Task: estimate the SevenNet-0 (machine-learned potential) result for HgZn5O6 (space group P3m1, No. 156).
Answer: volume 13.2 Å³/atom

Task: estimate the PET-OMat-S (machine-learned potential) result for V2CO (space group R-3m, No. 166).
Answer: volume 10.0 Å³/atom

Task: estimate the PBE result for Pt5Ni3 (space group Cmm2, No. 35).
Answer: volume 14.1 Å³/atom

Task: estimate the PBE result for RuCo2NiSi8 (space group C2/m, No. 12) (-1% (010) biaxial strain).
Answer: volume 13.4 Å³/atom

Task: estimate the TPSS result for Pb2ZrNbO6 (space group P4/mmm) (+1% uniaxial strain along [001]).
Answer: volume 14.1 Å³/atom

Task: estimate the PET-MAD-S 1.6 (machine-learned potential) result for Sc2AlN3 (space group C2/c, No. 15) (+1% (100) biaxial strain).
Answer: volume 10.5 Å³/atom

Task: estimate the PET-OMat-S (machine-learned potential) result for magnesium germanium nitride (MgGeN2) (space group P3m1, No. 156) (under 8 GPa pressure).
Answer: volume 11.7 Å³/atom

Q: What does PBE+U give for cubic double perovskite strontium chromium rhenium oxide?
A: The volume is 12.4 Å³/atom.

Q: What does LDA give for β-germanium monotelluride?
A: The volume is 26.0 Å³/atom.
When it is measured, the volume is 26.81 Å³/atom (diffraction).

Q: What does PBEsol give for PdMn (space group P4/mmm, No. 123) (remark: doubtful: the run may have ended in a false, metastable or unconverged electronic or spin state)?
A: The volume is 13.9 Å³/atom.
When it is measured, the volume is 14.84 Å³/atom (diffraction).

Q: What does WC give for Li2CuBi (space group Fm-3m, No. 225) (under 4 GPa pressure)?
A: The volume is 15.5 Å³/atom.

Q: What does r²SCAN give for Rh3Si2 (space group P-3m1, No. 164) (-2% (0001) biaxial strain)?
A: The volume is 13.6 Å³/atom.